{"formula": "rhombohedral CdZnSeTe", "sg": "R3m, No. 160", "case": "(112̄0) surface plane, d_slab = 8.6 Å", "xc": "HSE06 hybrid DFT", "computed energy gap [eV]": 2.43}
{"formula": "ZnTe", "sg": "F-43m", "xc": "DFT-LDA", "computed energy gap [eV]": 0.86, "measured": "band gap 2.26 eV"}
{"formula": "CaZn2P2", "sg": "C2/m", "xc": "HSE06+D3(BJ)", "computed energy gap [eV]": 1.51}
{"formula": "Cr", "sg": "Im-3m", "case": "(001) surface, 9.9 Å film", "xc": "r2SCAN meta-GGA", "remark": "doubtful", "computed energy gap [eV]": 0.00, "measured": "bulk Cr (Im-3m): band gap 0 eV (a metal, no gap)"}